Computed values

orthorhombic Al1 Na1 S2 (space group Pmc21, no. 26) | HSEsol | theoretical direct band gap 3.55 eV | density 2.09 g cm⁻³ | E_hull (compound itself excluded from the hull) 36 meV per atom
tetragonal Au1 F5 Li2 (space group I4/mcm, no. 140) | r²SCAN | high-frequency dielectric constant ε∞ (r2SCAN) 2.20
Au5S2Br (space group Imma) | r2SCAN+rVV10 | V/N 26.4 Å3/atom
tetragonal Co2 Ga1 Ni1 (space group P4/mmm, no. 123) | r²SCAN | magnetization M 0.00 μB/atom
tetragonal Ba3 Hf1 S5 (space group I4/mcm, no. 140) | PBE | density 4.74 g cm⁻³ | E_hull (compound itself excluded from the hull) 59 meV per atom | E_coh 4.97 eV/atom
monoclinic Co1 In2 Mn1 O6 (space group P21/c, no. 14), transition: Curie | r2SCAN+U fit to orders | TC^MFA (total-energy mapping) 153 K | Weiss temperature θ from a fit to spin-configuration energies 152 K | spin-wave bandwidth from exchange constants fitted to magnetic orderings 60 meV | spin wave stiffness coefficient from exchange constants fitted to spin configurations 55 meV Å²
hexagonal B6 Ca2 Eu1 (space group P6/mmm, no. 191) | r²SCAN | E_form -0.20 eV/atom
trigonal Co2 Ni1 O3 (space group P-3m1, no. 164) | r2SCAN+U | V/N 9.5 Å3/atom
hexagonal Ca1 Cd2 Ni2 Zn1 (space group P6/mmm, no. 191) | r²SCAN | density 6.98 g cm⁻³ | E_hull (compound itself excluded from the hull) 103 meV per atom | E_coh 2.67 eV/atom | D(EF) 0.55 per eV per atom
Li2Pd (space group P6/mmm) | r²SCAN | magnetization M 0.00 μB/atom
triclinic Ca4 Fe4 O11 (space group P1, no. 1) | r²SCAN | density 4.29 g cm⁻³ | E_coh 5.37 eV/atom | D(EF) 0.032 per eV per atom
tetragonal I1 Lu1 O1 (space group P4/nmm, no. 129) | HSE06 | theoretical bandgap 4.22 eV
tetragonal O2 Si1 (space group I-4m2, no. 119) | r²SCAN | V/N 20.9 Å3/atom; vs measured: O2 Si1 (P3221): volume 12.57 Å³/atom (diffraction)
Ta2Nb2BeB3 (space group Pmm2) | r²SCAN | V/N 11.7 Å3/atom
triclinic As8 P8 Te4 (space group P-1, no. 2) | r²SCAN | optical dielectric constant 8.10 | lowest Γ-point optical vibrational wavenumber 26 cm^-1 | wavenumber of the highest vibrational mode at the Brillouin zone center with TO–LO splitting 450 cm^-1
orthorhombic N1 O2 Y1 Zr1 (space group Pnma, no. 62) | diffusion Monte Carlo on cohesion (with LDA's fixed nodes, against r2SCAN) | diffusion Monte Carlo correction to the cohesive energy 0.13 eV/atom
SrMg2Al2N4 (space group Cm) | r²SCAN | V/N 12.3 Å3/atom
tetragonal Lu1 Si1 Ti1 (space group P4/nmm, no. 129) | r²SCAN | density 7.14 g cm⁻³ | E_hull (compound itself excluded from the hull) -31 meV per atom | E_coh 5.29 eV/atom | D(EF) 0.44 per eV per atom
orthorhombic Br1 In1 (space group Cmcm, no. 63) | r2SCAN+rVV10 (remark: no self-trapped carrier was found) | self-trapping energy EST of a hole 0.00 eV
monoclinic F6 Lu1 Rb2 Tl1 (space group P21/c, no. 14) | HSE06 | E_form -3.20 eV/atom
Al2Se3 (space group Cc) | r²SCAN | E_form -1.01 eV/atom; vs measured: formation enthalpy -566.8 kJ/mol (powder, 298 K, tabulated standard enthalpy of formation)
tetragonal Sc2 Si2 Y1 (space group P4/mbm, no. 127) | r²SCAN | V/N 20.9 Å3/atom
tetragonal Li2 Se4 Sn1 Sr1 (space group I-42m, no. 121) | an optimally tuned hybrid (PBE-based) | short-range HFX fraction αSR (tuned) 35.0 % | quadratic spread of the Wannier function used to tune the functional 2.47 Å²
trigonal Cs1 O4 Tl1 W1 (space group P3m1, no. 156) | HSEsol | V/N 21.4 Å3/atom